DFT results

| Crystal | Space group | Case | measured | Method | Remark | Result |
|---|---|---|---|---|---|---|
| Sr2SnO4 | Pbam | neutral Sr vacancy, 28-atom cell | undoped Sr2SnO4 (Cmce): optical gap 4.6 eV (roughly, at an unstated temperature, by optical absorption) | DFT (LDA) | - | theoretical largest gap near EF 2.254 eV; theoretical gap between the highest occupied and lowest unoccupied levels 0.000 eV |
| triclinic ordered Zn0.2Hg0.8Se0.2Te0.8 | No. 1 | - | - | PET-OMat-S+D3(BJ) (machine-learned potential) | - | B0 42 GPa |
| hexagonal BaMn3As3 | No. 176 | - | - | DFT (r2SCAN) | doubtful: it relaxed to a cell whose proportions differ from the given one's by over 8% | formation energy -0.70 eV per atom |
| SnGeSi4N8 | Pm | neutral Si vacancy (site 1 of 4), 28-atom cell, from the pure elements | - | MACE-MPA-0 (machine-learned potential) | doubtful: the cell, or its vacuum, may be too small for this result | ΔEf 8.82 eV |